Simulation summary

With BLYP, we obtain for CeTe$_3$ (cerium telluride) [Cmcm] (remark: it relaxed far from the starting structure) a length of lattice vector a of 4.505 Å, a unit cell dimension b of 37.599 Å and a lattice constant c of 4.559 Å. In the lab, CeTe3 (Cmcm) shows b = 26.02 Å (single crystal, X-ray diffraction, on the paper's own axes).